Sc2Fe2Si2C (space group C2/m, No. 12); r²SCAN; bulk elastic modulus: 152 GPa
Y3Zr3RuBi2 (space group P-62m, No. 189); r2SCAN+rVV10; theoretical E_g: 0.00 eV
sodium hydrazinidoborane (space group P21/c, No. 14); r²SCAN; cell volume per atom: 8.9 Å^3/atom [experimental value: volume 9.18 Å³/atom (298 K, diffraction)]
ScTi2Ru3 (space group P4/mmm, No. 123); r²SCAN; n(Sc 3d) per atom summed over filled states: 1.8; normalized first moment of the occupied Sc 3d projected density of states about E_F: -2.00 eV; n(Ti 3d) per atom summed over filled states: 2.7; normalized first moment of the occupied Ti 3d projected density of states about E_F: -2.31 eV; n(Ru 4d) per atom summed over filled states: 7.4; normalized first moment of the occupied Ru 4d projected density of states about E_F: -2.35 eV
La3NiAl3Ge2 (space group P-62m, No. 189); r²SCAN; mean Bader basin volume V_Bader of La: 22.6 Å^3; mean Bader basin volume V_Bader of Ni: 21.4 Å^3; mean Bader basin volume V_Bader of Al: 18.0 Å^3; mean Bader basin volume V_Bader of Ge: 28.7 Å^3
Ba2SmInSe5 (space group Cmc21, No. 36); r2SCAN+rVV10; bulk elastic modulus: 40 GPa
V4W2Ga3C3 (space group C2/c); r²SCAN; nearest-neighbour bond length d(V–C): 2.01 angstrom; nearest-neighbour bond length d(W–C): 2.06 angstrom; nearest-neighbour bond length d(V–Ga): 2.69 angstrom
Ag3CuSe2 (space group I4132, No. 214); r2SCAN shifted to the HSE06 gap; zero-frequency electronic refractive index: 3.40; ε_inf: 11.6; optical constant n at 589 nm: 3.36; lowest photon energy with direct absorption coefficient α_dir ≥ 1 μm⁻¹: 0.87 eV; theoretical blueshift of the absorption onset from the bandgap: 0.30 eV; lowest photon energy with direct absorption coefficient α_dir ≥ 10 μm⁻¹: 1.55 eV
La3BiO4Se3 (space group Amm2, No. 38); r2SCAN shifted to the HSE06 gap + spin-orbit coupling; theoretical blueshift of the absorption onset from the bandgap: 0.19 eV; lowest photon energy with direct absorption coefficient α_dir ≥ 10 μm⁻¹: 2.44 eV; α_direct at λ = 589 nm: 0.00 per μm; maximum theoretical PV efficiency for a 0.5-micrometer-thick absorber (direct absorption only): 16.0 %
C14H12CoN8 (space group P-1, No. 2); r2SCAN+rVV10 shifted to the HSE06 gap; lowest photon energy with direct absorption coefficient α_dir ≥ 1 μm⁻¹: 3.10 eV; theoretical blueshift of the absorption onset from the bandgap: 0.16 eV; lowest photon energy with direct absorption coefficient α_dir ≥ 10 μm⁻¹: 3.98 eV; α_direct at λ = 589 nm: 0.00 per μm; maximum theoretical PV efficiency for a 0.5-micrometer-thick absorber (direct absorption only): 2.8 %
Ga2HfF6 (space group P42/mnm); r²SCAN; mean Bader basin volume V_Bader of Ga: 28.3 Å^3; mean Bader basin volume V_Bader of Hf: 9.8 Å^3; mean Bader basin volume V_Bader of F: 16.8 Å^3
ScHfAu (space group P4mm, No. 99); r²SCAN; stiffness matrix element C11: 169 GPa; stiffness matrix element C12: 68.3 GPa; stiffness matrix element C13: 90.3 GPa; stiffness matrix element C33: 138 GPa; stiffness matrix element C44: 64.7 GPa; stiffness matrix element C66: 51.4 GPa
Mn2In2O7 (space group Fd-3m, No. 227); r2SCAN+U; T_Curie: 131 K; mean-field ordering temperature: 191 K; Weiss temperature θ_W: 191 K; magnon band width: 44 meV; spin-wave stiffness coefficient: 72 meV Å²; exchange stiffness parameter: 1.5 pJ/m [experimental value: Curie temperature 121 K (roughly, from the spontaneous magnetisation), Curie-Weiss temperature 155 K]
Sc4TeSe2 (space group Cmcm, No. 63); r²SCAN; nearest-neighbour bond length d(Sc–Se): 2.58 angstrom; nearest-neighbour bond length d(Sc–Te): 2.92 angstrom
Rb2CeYS4 (space group P2/m, No. 10); r2SCAN+rVV10; hole effective mass along [010]: 17 m₀
ZrW3Fe8 (space group P3m1, No. 156); r²SCAN; ΔH_f: 0.09 eV per atom
Ta3MoMn2 (space group P4/mmm); r²SCAN; theoretical band-gap energy (incl. SOC): 0.00 eV
CrGeNbO6 (space group P42nm, No. 102); HSE; maximum absolute local magnetic moment on Cr (atomic-sphere integration): 2.44 Bohr magnetons
Ca3Al2Si3O12 (space group Ia-3d); r2SCAN shifted to the HSE06 gap; zero-frequency electronic refractive index: 1.71; ε_inf: 2.92; optical constant n at 589 nm: 1.72; Abbe number (ν_d): 79; lowest photon energy with direct absorption coefficient α_dir ≥ 1 μm⁻¹: 7.60 eV; theoretical blueshift of the absorption onset from the bandgap: 0.54 eV [experimental value: refractive index 1.75 (grossular (garnet), at 589 nm)]
Ag2PtCl2F4 (space group C2/m, No. 12); r²SCAN; electron mass 9° off the a-axis: 0.64 m₀; electron effective mass m_e* along the b direction: 1.1 m₀; conduction-band effective mass at 9° from the normal to the (001) plane: 4.2 m₀
LiFePtO4 (space group Imma, No. 74); r2SCAN+U; magnitude of m_s(Fe) with SOC: 4.01 Bohr magnetons
AgTeO4 (space group Pca21, No. 29); r²SCAN; maximum sphere-projected spin moment: 0.37 Bohr magnetons; mean spin-splitting energy over the uppermost 1 eV of the occupied bands: 0.020 eV; mean spin splitting ⟨ΔE_s⟩ of the empty bands (lowest 1 eV): 0.026 eV; energy of the lowest competing magnetic order relative to the lowest altermagnetic order: 0.6 meV per magnetic atom
RbHgInCl4 (space group P21/m, No. 11); r2SCAN+rVV10; n(In 5p) per atom summed over filled states: 1.4; n(Cl 3p) per atom summed over filled states: 5.5; centroid of the occupied Cl 3p PDOS (E_VBM = 0): -2.57 eV
C31H16BF13N2 (space group P1, No. 1); r2SCAN + spin-orbit coupling; spin splitting ΔE_VB: 0.00 meV; conduction-electron spin splitting: 0.00 meV